ordered In0.75Al0.25As [No. 160], +2.4% uniaxial strain along [11-20], other dimensions held; HSE06; calculated bandgap energy: 0.6 eV
Pb3S2Se [No. 63]; evGW0@r2SCAN; calculated bandgap energy: 1.4 eV
Ni5Sn [No. 65]; r2SCAN; formation energy: 0.0 eV/atom
Ba2LaRuO6 [No. 148], +2% uniaxial strain along [0001]; mBJ (remark: not the ground state); maximum atom-resolved spin moment: 2.116 μ_B [measured: unstrained Ba2LaRuO6 (P-1): ordered moment 1.96 μB (powder, for Ru, neutron diffraction)]
NiPtF6 [R-3], +0.75% biaxial strain in the (10-10) plane; PBEsol; maximum atom-resolved spin moment: 1.610 μ_B; total energy per atom referenced to zero strain: 0.394 meV atom⁻¹; direction-averaged in-plane stress σip (positive for tension): 0.709 GPa
Co3N [P6322], +1.5% uniaxial strain along [0001], other dimensions held; r2SCAN (remark: without LO-TO splitting); highest phonon wavenumber at q = 0 (without LO–TO splitting): 538 cm-1
Y2LiSb4 [No. 115], on the lattice of Y2ZnSb4; r2SCAN; density of states N(E) averaged over approximately EF ± 0.2 eV: 0.355 states/eV per atom
KNaTa2O6 [No. 225], -4.5% biaxial strain in the (001) plane; HSE06; calculated bandgap energy: 3.8 eV
Fr2KLuI6 [No. 225]; LDA; wavenumber of the lowest-lying optical phonon at the Brillouin zone centre (negative if imaginary): -25.16 cm-1
Mg2Zn2SeTe3 [No. 115], +2.25% shear strain between [100] and [001]; r2SCAN0; calculated bandgap energy: 3.5 eV
ScNbMoGa [No. 99], +1% biaxial strain in the (110) plane; LDA; atomic volume: 17 Å3/atom
Mg3HgSe2Te2 [No. 160]; PBEsol; atomic volume: 30 Å3/atom
Na2CdGeSe4 [No. 82]; r2SCAN; formation energy: -0.8 eV/atom
Cu2ZnBr4 [P-42m]; PET-OMat-S (machine-learned potential) (remark: without LO-TO splitting); highest phonon wavenumber at q = 0 (without LO–TO splitting): 193 cm-1
alpha-As2Te3 [C2/m], -3% uniaxial strain along [001]; LDA; atomic volume: 26 Å3/atom [measured: unstrained As2Te3 (C2/m): volume 28.35 Å³/atom (300 K, diffraction)]
K2AuCuS2 [No. 12]; PBEsol; wavenumber of the lowest-lying optical phonon at the Brillouin zone centre (negative if imaginary): 36.42 cm-1; mean electronic dielectric constant ε∞: 5.194; static refractive index n(0) averaged over directions: 2.279
CsRbO [No. 216]; PBEsol; wavenumber of the lowest-lying optical phonon at the Brillouin zone centre (negative if imaginary): 100.1 cm-1; mean electronic dielectric constant ε∞: 4.056; static refractive index n(0) averaged over directions: 2.014; birefringence n∥ − n⊥ relative to the optic axis: 0.000
Te (tellurium) [No. 152], at 1.5 GPa; B1WC; atomic volume: 31 Å3/atom [measured: Te (P3121) at ambient pressure: volume 33.94 Å³/atom (diffraction)]
In2AlAsSb2 [No. 156], +2% biaxial strain in the (0001) plane; PBEsol; total energy per atom referenced to zero strain: 7.347 meV atom⁻¹; direction-averaged in-plane stress σip (positive for tension): 1.874 GPa
Ba4CoCuO6 [C2/m]; r2SCAN; mass density: 6.094 g/cm3; mean nearest-neighbour distance: 2.117 angstrom; a: 5.744 angstrom; lattice parameter b: 12.80 angstrom; lattice parameter c: 5.752 angstrom; ∠(a, c) of the conventional cell: 98.23 °
half-Heusler YNiBi, at 2 GPa; r2SCAN; harmonic mean of the directional hole effective masses: 0.179 m_0 [measured: YNiBi (F-43m) at ambient pressure: hole mass 0.4 m_e (powder, 300 K, density-of-states mass from Seebeck and Hall data)]
LaAu2Zn2 [No. 139]; MACE-MPA-0 (machine-learned potential); wavenumber of the lowest-lying optical phonon at the Brillouin zone centre (negative if imaginary): 49.89 cm-1
ordered CdSe0.25Te0.75 [No. 6], -1.5% biaxial strain in the (001) plane; PBEsol; wavenumber of the lowest-lying optical phonon at the Brillouin zone centre (negative if imaginary): 24.15 cm-1
SrMgGaGe2 [No. 119]; PBEsol; density of states N(E) averaged over approximately EF ± 0.2 eV: 0.320 states/eV per atom; shear modulus (VRH average): 21.73 GPa; E_Hill: 57.23 GPa; elastic tensor component C11: 87.18 GPa; elastic tensor component C12: 30.16 GPa; elastic tensor component C13: 37.88 GPa
MgHfNiPd [Cmm2]; r2SCAN+rVV10; formation energy: -0.5 eV/atom
Pd2PtAu [No. 123]; N12; density of states N(E) averaged over approximately EF ± 0.2 eV: 1.568 states/eV per atom; ⟨vF⟩: 2.502 10⁵ m/s
V2Sn [No. 139], -1% biaxial strain in the (100) plane; r2SCAN; density of states N(E) averaged over approximately EF ± 0.2 eV: 0.626 states/eV per atom; ⟨vF⟩: 3.367 10⁵ m/s; total energy per atom referenced to zero strain: 2.227 meV atom⁻¹; direction-averaged in-plane stress σip (positive for tension): -2.388 GPa
SrGaP [No. 129], on the lattice of SrSnP; PBEsol; wavenumber of the lowest-lying optical phonon at the Brillouin zone centre (negative if imaginary): -53.67 cm-1
Sr3Sc2Cu2O5S2 [No. 139]; MACE-MPA-0+D3(BJ) (machine-learned potential); atomic volume: 15 Å3/atom [measured: volume 15.42 Å³/atom (diffraction)]
Zr2Mo3Al [No. 166]; BEEF-vdW; formation energy: -0.2 eV/atom
La4NiIn3 [No. 25]; AM05 (remark: doubtful: it includes the strain energy of another functional's geometry); formation energy: -0.4 eV/atom
TaNbRu [No. 69]; SevenNet-l3i5 (machine-learned potential); incompressibility: 178 GPa